First-principles data

Q: What does rVV10 give for ZrPtSe<sub>2</sub>Te<sub>2</sub> in P3m1 (-0.75% strain applied along the [11-20] axis)?
A: The cell volume per atom is 26.5 A^3/atom.

Q: What does PET-OMat-S (machine-learned potential) give for Al<sub>3</sub>PAsSb in C222 (-2% strain applied along the [010] axis)?
A: The cell volume per atom is 24.5 A^3/atom.

Task: estimate the PBEsol result for MgTiAgIn in P4mm.
Answer: cell volume per atom 18.5 A^3/atom

Task: estimate the PBEsol result for CaRu<sub>2</sub>GeAs in I4mm.
Answer: cell volume per atom 17.6 A^3/atom

Q: What does LDA give for Cs<sub>2</sub>FCl in R-3m?
A: The cell volume per atom is 30.1 A^3/atom.

Task: estimate the r2SCAN+rVV10 result for VWSe<sub>2</sub>Te<sub>2</sub> in P3m1.
Answer: cell volume per atom 23.1 A^3/atom

Task: estimate the r2SCAN result for AgTlSe<sub>2</sub> in R-3m.
Answer: cell volume per atom 23.4 A^3/atom
In the lab, AgTlSe2 (P-31m) shows a volume of 28.01 Å³/atom (diffraction).

Task: estimate the HSE06 result for Cd<sub>3</sub>SnS<sub>3</sub>Se in R3m.
Answer: cell volume per atom 22.0 A^3/atom

Task: estimate the LDA result for gamma-InSe.
Answer: cell volume per atom 27.9 A^3/atom

Q: What does rigid-ion Morse (force field) give for 2H-CuAlO2 in P63/mmc (at 12 GPa)?
A: The cell volume per atom is 9.3 A^3/atom.
As measured, CuAlO2 (P63/mmc) at ambient pressure has a volume of 9.99 Å³/atom (diffraction).

Q: What does r2SCAN+SOC give for Zr<sub>3</sub>AlC<sub>2</sub> MAX phase in P6<sub>3</sub>/mmc?
A: The cell volume per atom is 16.0 A^3/atom.

Task: estimate the HSE06 result for K<sub>2</sub>Li<sub>2</sub>TiS<sub>4</sub> in C222.
Answer: cell volume per atom 24.4 A^3/atom

Task: estimate the HSE06 result for HfZr<sub>4</sub>Ag in P4/mmm.
Answer: cell volume per atom 22.2 A^3/atom

Task: estimate the PET-OMAD-S (machine-learned potential) result for NaMg<sub>2</sub>InS<sub>4</sub> in I-42m.
Answer: cell volume per atom 24.4 A^3/atom

Q: What does PBEsol give for KBiSe2 in R3m (at 1.5 GPa)?
A: The cell volume per atom is 28.8 A^3/atom.
As measured, KBiSe2 (R-3m) at ambient pressure has a volume of 30.22 Å³/atom (298 K, diffraction).

Task: estimate the PBEsol result for MgSiO<sub>3</sub> in R32.
Answer: cell volume per atom 8.7 A^3/atom
Experimentally, MgSiO3 (Pbca) has a volume of 10.39 Å³/atom (diffraction).

Q: What does r2SCAN give for Al<sub>3</sub>InNP<sub>3</sub> in Cm?
A: The cell volume per atom is 18.9 A^3/atom.

Q: What does HSE06 give for Rh<sub>3</sub>IrAl<sub>4</sub> in P4/mmm?
A: The cell volume per atom is 13.1 A^3/atom.

Task: estimate the r2SCAN result for Al<sub>2</sub>Co<sub>3</sub>RhNi<sub>2</sub> in Fmmm (remark: doubtful: the cell isn't fully relaxed).
Answer: cell volume per atom 11.8 A^3/atom

Task: estimate the HSE06+D3(BJ) result for BiPTe in C2/m (under an applied pressure of 1 GPa) (remark: doubtful).
Answer: cell volume per atom 24.6 A^3/atom

Task: estimate the r2SCAN result for cubic ReO<sub>3</sub> (under an applied pressure of 6 GPa).
Answer: cell volume per atom 12.9 A^3/atom
In the lab, ReO3 (Pm-3m) at ambient pressure shows a volume of 13.02 Å³/atom (diffraction).

Q: What does CHGNet 0.3.0+D3(BJ) (machine-learned potential) give for ordered Mg<sub>0.4</sub>Hg<sub>0.2</sub>Zn<sub>0.4</sub>O in R3m (under an applied pressure of 12 GPa)?
A: The cell volume per atom is 12.0 A^3/atom.

Task: estimate the PET-OMat-S (machine-learned potential) result for LiGaTe<sub>2</sub> in P3m1.
Answer: cell volume per atom 27.7 A^3/atom

Task: estimate the SevenNet-0 (machine-learned potential) result for RhNiAg<sub>4</sub> in Pmmm.
Answer: cell volume per atom 16.1 A^3/atom

Task: estimate the PBEsol result for Nb<sub>4</sub>TiCN<sub>4</sub> in P-6m2.
Answer: cell volume per atom 10.6 A^3/atom

Task: estimate the r2SCAN result for TlInCd<sub>2</sub>F<sub>4</sub>Cl<sub>2</sub> in I4mm (under an applied pressure of 2 GPa).
Answer: cell volume per atom 20.3 A^3/atom

Task: estimate the r2SCAN result for Al2Ga2SnSb2Te in C2.
Answer: cell volume per atom 29.7 A^3/atom

Task: estimate the HSE12s+SOC result for LaNi<sub>4</sub>Ga in Cmmm.
Answer: cell volume per atom 14.6 A^3/atom

Q: What does HISS give for ordered Ta<sub>2.5</sub>Nb<sub>0.5</sub>IrNi<sub>2</sub> in I4/mmm?
A: The cell volume per atom is 14.6 A^3/atom.

Task: estimate the r2SCAN result for Ca2Zn3Se4Te in Imm2.
Answer: cell volume per atom 28.4 A^3/atom

Q: What does vdW-DF-C09 give for ordered PbS<sub>0.25</sub>Se<sub>0.5</sub>Te<sub>0.25</sub> in R3m (under biaxial strain of -1.5% in the (11-20) plane)?
A: The cell volume per atom is 29.0 A^3/atom.

Task: estimate the HSE06 result for ScLaAl2Si2 in P-3m1.
Answer: cell volume per atom 20.2 A^3/atom